Co3Ru3Al5Ge [No. 35] by PBEsol+SOC => N(E) within ~0.4 eV of E_F 0.538 states/eV per atom
BaBi2 [No. 12] by HSE06 => total energy with respect to the P21/m structure 83.56 meV/atom
Fe2RuAl3 [No. 123] by PET-OMat-S (machine-learned potential) => lowest ω_opt(Γ) (< 0 if imaginary) 135.2 cm⁻¹
LiSr2AgP2 [No. 38] by PBEsol => formation energy -0.89 eV/atom
Nd2Ru2Al2C [No. 12] by PBEsol => magnetic moment per atom 0.96 μ_B/atom
BaLaO6I [No. 149] by TASK => electron band mass 1.09 mₑ
Ge3SeTe2 [Immm] by r2SCAN0 => theoretical smallest valence-to-conduction band gap at the same k-point 0.792 eV
Na3BrI2 [Imm2] by PBEsol => electron band mass 0.37 mₑ
PtSeO4 [No. 63], at a pressure of 2.5 GPa by LDA => hole effective mass (harmonic mean over directions) 1.766 mₑ
HfTiGe [No. 189] by PET-MAD-S 1.6 (machine-learned potential) => formation energy -0.73 eV/atom
Hg2GeTe4 [No. 82], -3% biaxial strain parallel to (100), zero out-of-plane strain by HSE06 => theoretical E_g 0.78 eV; vs experiment: unstrained Hg2GeTe4 (I-4): band gap = 0.4 eV (polycrystal, Goldsmid-Sharp estimate from the measured Seebeck maximum)
ordered Cd0.75Mg0.25S0.5Te0.5 [No. 25], under biaxial strain of -1.6% in the (100) plane by BLYP+D3 => hole effective mass (harmonic mean over directions) 0.282 mₑ, elastic strain energy 2.960 meV/atom, mean in-plane stress (negative in compression) -0.969 GPa